First-principles data

DFT-PBEsol gives a NiPdSi₂(010) slab (Pmn2₁) (5.4-Å-thick slab) a work function φ of 5.0 eV.

DFT-PBE gives a CN₅Ti₆(100) slab (C2/m) (13.6-Å-thick slab) an average DOS within approximately ±0.2 eV of the Fermi level of 0.411 states/eV per atom.

DFT-PBE gives a MoSi₂Ti(010) slab (P-6m2) (8.8-Å-thick slab) an average DOS within approximately ±0.2 eV of the Fermi level of 0.832 states/eV per atom.

DFT-PBE predicts that a neutral Al-on-In antisite (site 2 of 2) in In2AlGaN4 (Pm) (32-atom cell) has an average outward relaxation of the first-neighbor shell around the defect of -0.217 Å and a largest displacement magnitude among host-lattice atoms of 0.243 Å.

PW91 gives a Bi_Ti center (site 1 of 2) in ordered Hf₀.₂₅Ti₀.₇₅N (Cmmm) (site fraction 1/12) (remark: doubtful: it includes the strain energy of another functional's geometry) an energy of substitution of 8.7 eV.

DFT-PBE predicts that a C₂SiZr(10-10) slab (P6₃mc) (5.7-Å-thick slab) has an ionisation energy of 2.7 eV.

DFT-PBE predicts that pyrophanite (MnTiO3) (R-3) has a maximum site-projected spin moment of 4.306 μ_B. As measured, it has an ordered moment of 4.55 μB (powder, for Mn, 4.2 K, neutron diffraction).

HSE06@PBE predicts that a 2D slab of ordered W₀.₅Mo₀.₅Te₂ (C2/m) (1-layer) has an ionisation energy of 4.9 eV.

DFT-PBEsol gives a neutral V_Pb center (site 1 of 3) in C₅GePb₃Si₃ (P3m1) (calculated in a cell of 36 atoms) (remark: doubtful: the moment doesn't fit the electron count, so bands are partly filled on this k-mesh) a total magnetization of the cell of 2.753 μ_B and a maximum site-projected spin moment of 0.399 μ_B.

DFT-r2SCAN predicts that Ga3AsSb2 (Imm2) (remark: doubtful: so small a gap may close between the k-points) has a calculated band gap Eg of 0.1 eV.

DFT-PBEsol gives YInAl2O6 (R32) a me* of 0.35 m₀.

DFT-PBE gives a NbW(010) slab (Cmme) (4.6-Å-thick slab) an average DOS within approximately ±0.2 eV of the Fermi level of 1.198 states/eV per atom.

DFT-r2SCAN predicts that an InNi₂Sb(100) slab (Pmn2₁) (5.8-Å-thick slab) has an average DOS within approximately ±0.2 eV of the Fermi level of 0.597 states/eV per atom.

DFT (LDA) predicts that a GaNbO₄(100) slab (C2/m) (17.9-Å-thick slab) (remark: doubtful: it includes the strain energy of another functional's geometry) has a γ_surf of 1.5 J/m2.

DFT-r2SCAN gives the (100) surface of PtCu (C2/m) (14.6 Å film) an average DOS within approximately ±0.2 eV of the Fermi level of 0.779 states/eV per atom.

rev-vdW-DF2 predicts that a γ-CuTi(001) slab (P4/nmm) (11.7-Å-thick slab) (remark: doubtful: it includes the strain energy of another functional's geometry) has a γ_surf of 2.8 J/m2.